Computed values

| compound | symmetry | observed | theory | V/N [A^3/atom] |
|---|---|---|---|---|
| Mn2Sn | I4/mmm, tetragonal | Mn2Sn (P63/mmc): volume = 15.48 Å³/atom (diffraction) | PBEsol | 14.2 |